Compound	Symmetry	Case	Theory	Remark	Result	measured
SbVSe4	P-6m2	-	PBE+D3(BJ)	-	total magnetic moment per atom 0.16 μ_B/atom	-
WSSe	P-3m1	P-3m1 configuration, 15% heteroatomic pairs	rev-vdW-DF2	-	density ρ 8.478 g cm⁻³; mean NN distance 2.482 angstrom; unit-cell parameter a 3.233 angstrom; c 25.51 angstrom	-
NaAgSe	P4/nmm	-	PET-MAD-S 1.6 (machine-learned potential)	-	formation enthalpy -0.75 eV atom⁻¹	-
PdNiSi2	Pmc2_1	-	PW91	-	N(E) within ~0.2 eV of EF 0.261 states/eV per atom	-
Ag2CoSn	Pmm2	-	PW91	-	N(E) within ~0.2 eV of EF 0.779 states/eV per atom; near-EF spin polarization -60.73 %; maximum local spin moment 1.589 μ_B	-
InGaSb2	R-3m	-	DFT (PBE)	-	formation enthalpy 0.04 eV atom⁻¹	-
Ca2TiSnO6	Pmm2	external pressure of 8 GPa	rigid-ion Morse (force field)	doubtful	mean atomic volume 11.7 Å^3/atom	-
rhombohedral Ba2BiTaO6	-	uniaxial [0001] strain of +1%	PBE0@PBE	-	calculated VBM–CBM gap 4.40 eV	Ba2BiTaO6 (R-3): band gap = 3.2 eV (film, 40 nm, optical absorption)
PtNi2Al3	Fmm2	+2.4% strain along the [100] axis, no transverse cell relaxation	DFT (PBEsol)	-	calculated VBM–CBM gap 0.00 eV	-
BaPbZr2O6	Pmm2	uniaxial [001] strain of +3%	HSE06@PBE	-	calculated direct band gap 5.059 eV	-
SnPbGe2	P-4m2	+1.5% strain along the [100] axis, no transverse cell relaxation	DFT (PBEsol)	-	N(E) within ~0.2 eV of EF 0.146 states/eV per atom	-
BiAs2SbSe3Te3	-	free-standing 2D crystal	DFT (r2SCAN)	doubtful	electron affinity χ 4.63 eV	-
CsKPb2Br6	P4/mmm	-	PET-OMAD-S (machine-learned potential)	without LO-TO splitting	top zone-centre optical mode 160 cm^-1	-
ZrScAuGa	F-43m	-	DFT (PBEsol)	-	formation enthalpy -0.57 eV atom⁻¹	-
Mn2Ge2O7	C2/m	-	PBE+U	-	maximum local spin moment 3.920 μ_B	-
HfPtSi2	Pmc2_1	(010) biaxial strain, ε = -1.2%	DFT (PBE)	-	N(E) within ~0.2 eV of EF 0.476 states/eV per atom; elastic strain energy 2.501 meV atom⁻¹; mean biaxial stress (tension positive) -2.039 GPa	-